First-principles data

ordered In<sub>0.5</sub>Al<sub>0.5</sub>N(100) slab in #33, slab thickness = 8.6 Å; DFT-r2SCAN; computed smallest direct gap 1.486 eV; vs lab value: In0.5Al0.5N (alloy, wurtzite, P63mc): optical gap 2.56 eV (film, sputtered on sapphire, degenerate n-type 10^20-10^21 cm-3, Burstein-Moss shifted)
Ir in R-3m, (11-20) surface, 10.8 Å film; DFT-HSE06; computed energy gap 0.00 eV; vs lab value: bulk Ir (Fm-3m): band gap 0 eV (a metal, no gap)
ordered Hf<sub>1.5</sub>Ti<sub>1.5</sub>Si<sub>2</sub> in #38; DFT-r2SCAN; V/N 16.5 A^3/atom
lead hexafluorozirconate, thin film exposing the (110) face, ~9 Å thick, outermost F replaced by Br; DFT (LDA); computed energy gap 3.25 eV
Hf1 In2 O7 Si1 in #8; DFT-r2SCAN; conduction-band effective mass 0.42 m_0
TaSe2 in P-6m2, C substituting for Se (site 1 of 4), 1 in 32; rev-vdW-DF2 (remark: doubtful: the cells may differ in a second way, such as a distortion that only some of them made, so their differences needn't come from the stated change); electronic density of states near the Fermi level (within about 0.4 eV) 0.567 states/eV per atom
Mo3 S6 Se2 Ta1 in #187, Cl<sub>Se</sub>, sublattice concentration 1/8; GFN1-xTB (tight binding) (remark: doubtful: it relaxed to a cell whose proportions differ from the given one's by over 8%); electronic density of states near the Fermi level (within about 0.4 eV) 0.183 states/eV per atom
Mg1 Ni1 O2 in #47, Cu<sub>Ni</sub>, sublattice concentration 1/8; SOGGA11; computed occupied-unoccupied gap 0.000 eV